Simulation summary

Crystal, Space group, Case, Functional, Remark, Result, lab value
Ge₃HfO₈, Cmmm, -, DD-RSH-CAM, -, calculated lowest direct band-gap energy E_dir 5.350 eV, -
cesium potassium niobium oxide Cs₂KNb₃O₉, P3m1, -, hybrid DFT (HSE06), doubtful: it includes the strain energy of another functional's geometry, mixing enthalpy with respect to R3m KNbO₃ and R3m CsNbO₃ 19.33 meV per atom, -
C₄GePb₅, Cm, -, DFT (PBEsol), -, atomic volume 21 Å³ per atom, -
Ba₂Y₂Li₃Ag intermetallic, I4mm, -, WC, doubtful: it includes the strain energy of another functional's geometry, mixing enthalpy with respect to P4/mmm BaYAg₂ and P4/mmm BaYLi₂ -15.74 meV per atom, -
TiNi2Al, Fm-3m, -, DFT-LDA, -, DOS within ~0.2 eV of EF 0.846 states/eV per atom; average band velocity magnitude at EF 2.883 10⁵ m/s, -
TiVMoCu intermetallic, F4̄3m, -, MACE-MPA-0 (machine-learned potential), -, min. optical phonon freq. at Γ (imag. as negative) 159.7 cm^-1, -
wurtzite MgSe, P6₃mc, -, DD-RSH-CAM, -, calculated lowest direct band-gap energy E_dir 4.302 eV, "MgSe (zincblende, F-43m): band gap 4.0 eV"
magnesium zinc oxide MgZnO₂, Cmmm, "(001) in-plane biaxial strain of +1%, no out-of-plane cell relaxation", PBEsol+D3(BJ)+U, -, strain-induced change in total energy 1.384 meV per atom; mean in-plane normal stress in the tension-positive convention 2.381 GPa, -
cadmium mercury zinc selenide CdHg₃Zn₂Se₆, P3m1, -, hybrid DFT (HSE06), -, calculated band gap 0.6 eV, -
ScAg2In, Fm-3m, -, LDA+SOC, -, DOS within ~0.2 eV of EF 0.406 states/eV per atom; average band velocity magnitude at EF 6.049 10⁵ m/s, -
CdCsO₄RbZr, I4̄, -, DFT (PBEsol), -, Debye temperature from elastic constants 175.6 K, -
scandium aluminum oxide Sc₃AlO, Pm3̄m, -, DFT-LDA, -, bulk elastic modulus 119 GPa, -
monoclinic BaBiO₃, C2/m, "(001) in-plane biaxial strain of +2%, no out-of-plane cell relaxation", SevenNet-l3i5 (machine-learned potential), without LO-TO splitting, maximum zone-center phonon frequency (no LO-TO splitting) 415 cm^-1, "unstrained BaBiO3 (monoclinic distorted perovskite, C2/m): highest zone-centre phonon 570 cm⁻¹ (Raman scattering)"
AgLaSeTe, R3̄m, -, DFT (PBEsol), without LO-TO splitting, maximum zone-center phonon frequency (no LO-TO splitting) 177 cm^-1, -
Nb₇Ta intermetallic, I4/mmm, -, DFT (PBEsol), -, elastic constant C33 270.5 GPa; elastic constant C44 23.94 GPa; Hill-averaged Poisson ratio 0.411; longitudinal sound velocity vl (polycrystalline) 4.864 km/s; transverse elastic wave velocity in the polycrystal 1.888 km/s; Debye temperature from elastic constants 245.3 K, -
copper indium gallium sulfide Cu₂InGaS₄, I4̄, -, DFT (r2SCAN), -, atomic volume 20 Å³ per atom, -
LuO₄P, P4/nbm, -, hybrid DFT (HSE06), -, calculated lowest direct band-gap energy E_dir 6.567 eV, LuO4P (I41/amd): optical gap 8.6 eV (host exciton creation energy)
VPd₅ intermetallic, Cmmm, -, DFT (r2SCAN), -, formation energy per atom -0.2 eV atom⁻¹, -
Ba2SeH2, P-3m1, at 2 GPa, r2SCAN+D4, without LO-TO splitting, maximum zone-center phonon frequency (no LO-TO splitting) 802 cm^-1, -
LuPd intermetallic, Cmcm, in the YPd lattice, DFT (PBEsol), -, DOS within ~0.2 eV of EF 0.628 states/eV per atom; average band velocity magnitude at EF 5.306 10⁵ m/s, -
AgAs₂In₃S₂, P4̄m2, at a pressure of 4.5 GPa, DFT-LDA, without LO-TO splitting, maximum zone-center phonon frequency (no LO-TO splitting) 315 cm^-1, -
tetragonal SrHfO3, I4/mcm, +1.5% biaxial strain in the (100) plane, DFT (r2SCAN), -, ε(0) 38, unstrained SrHfO3 (Pnma): static permittivity 28 (single crystal)
copper indium gallium telluride Cu₂InGaTe₄, I4̄2m, (001) in-plane biaxial strain of +0.5%, N12, -, min. optical phonon freq. at Γ (imag. as negative) 51.22 cm^-1, -
AuAsS, Pnma, -, DFT (PBEsol), -, bulk elastic modulus 69 GPa, -